DFT results

We ran M08-SO on ordered In0.6Al0.4P (R3m) and found that its theoretical E_g is 3.73 eV. In experiments on In0.6Al0.4P (alloy, P63mc), the band gap is 2.23 eV (nanostructure, 300 K, photoluminescence).